Calculated properties

PBEsol run on zirconium chloride ZrCl, neutral missing zirconium atom in a sheet, 36-atom cell finished: density of states within about 0.4 eV of the Fermi level = 0.469 states/eV per atom
r²SCAN run on intermetallic RhPtCu4 (110) (P4/mmm), 3.8 Å film finished: mean distance to the nearest neighbour = 2.473 Å, distance between the film's outermost nuclei = 2.086 Å, shortest distance between two atoms = 2.445 Å
PBEsol run on C6Hf7N2Ti (Cm), phosphorus replacing nitrogen (site 2 of 2), 1 in 4 (remark: doubtful: it relaxed to a cell whose proportions differ from the given one's by over 8%) finished: density of states within about 0.4 eV of the Fermi level = 0.160 states/eV per atom
HSE06 run on Ge3O9TiZr2 (P3), gallium replacing germanium (site 2 of 3), 1 in 9 finished: lattice constant a = 5.685 Å, lattice constant c = 7.276 Å, mean distance from the doped site to its 3 nearest neighbours = 1.977 Å, change in volume per atom = 0.123 %
HSE06 run on beta-O2Pt (110), 9.5 Å film (remark: doubtful: it includes the strain energy of another functional's geometry) finished: surface energy = 1.75 J/m2
MACE-MPA-0 (machine-learned potential) run on intermetallic FeIr2Ni8 (110) (C2/m), 3.4 Å film finished: surface energy = 2.41 J/m2
r²SCAN run on Sn2Ge5Si5 (P-4m2), neutral Cu interstitial, 48-atom cell, from the pure elements finished: defect formation energy = 1.63 eV
PBEsol+DMFT run on intermetallic Ta3NbCo8 (P-4m2), neutral missing tantalum atom (next to 12 Co and 4 Ta), 24-atom cell finished: largest lasting moment of a d shell in the paramagnet = 0.343 μB, largest instantaneous moment of a d shell = 1.760 μB
SOGGA run on strontium tantalum titanium oxide Sr3TaTi2O9 (P-3m1), neutral missing strontium atom (site 1 of 2), 30-atom cell, from the pure elements (remark: doubtful: it includes the strain energy of another functional's geometry) finished: defect formation energy = 3.89 eV
PBEsol run on titanium ruthenium silicide TiRu2Si (Fm-3m), (110) surface plane, 6.3 Å film finished: surface energy = 2.75 J/m2
HSE06 run on In8Te3Se3S2, sheet finished: energy of formation = -0.56 eV/atom
r²SCAN run on L10 NiPt (P4/mmm), Ag substituting for Ni, 12.5% Ag finished: lattice constant a = 2.728 Å, lattice constant c = 3.632 Å, mean distance from the doped site to its 12 nearest neighbours = 2.721 Å, change in volume per atom = 3.037 %
r²SCAN run on strontium nickel germanide SrNi2Ge (P63/mmc), neutral antisite germanium on the nickel sublattice, 32-atom cell finished: density of states within about 0.4 eV of the Fermi level = 0.557 states/eV per atom
r2SCAN+rVV10 run on CSiV3 (Cmcm) finished: density of states within about 0.2 eV of the Fermi level = 0.576 states/eV per atom
HSE06 run on Ga2SSeTe (010) (Cm), 9.7 Å film finished: electron affinity = 3.52 eV
OFR2 run on intermetallic CaZn11 (I41/amd), neutral missing zinc atom (site 1 of 3), 24-atom cell finished: density of states within about 0.4 eV of the Fermi level = 0.230 states/eV per atom
HSE12s run on strontium platinum zinc germanide SrPt2ZnGe, (100) surface slab, about 9 Å thick (on the ordered crystal's own axes), with Ni for the outermost Pt finished: work function = 3.39 eV
r²SCAN run on intermetallic MnFe2Ga (100) (Immm), 8.8 Å film finished: surface energy = 1.77 J/m2
PBEsol run on intermetallic Sc3ZrGa12 (P4/mmm), niobium replacing scandium (site 2 of 2), 1 in 6 finished: substitution energy = 1.44 eV
HSE06 run on cesium zinc tin telluride Cs2ZnSnTe4 (I-42m), (100) surface plane, 9.0 Å film finished: surface energy = 0.14 J/m2
r²SCAN run on intermetallic NbPd6Cu (P4/mmm) finished: lattice constant a = 3.906 Å, lattice constant c = 7.733 Å
PBEsol run on strontium palladium silicide SrPd3Si (P4/nmm), neutral missing palladium atom (9-fold site), 40-atom cell finished: density of states within about 0.4 eV of the Fermi level = 0.405 states/eV per atom
optB88-vdW run on GeNi3Si2, (001) surface slab, about 8 Å thick ({101} on the underlying tetragonal axes) finished: work function = 4.66 eV
PBEsol run on hexagonal La2O3 finished: volume = 16.0 Å³/atom; vs observed: La2O3 (Ia-3): volume = 18.62 Å³/atom (diffraction)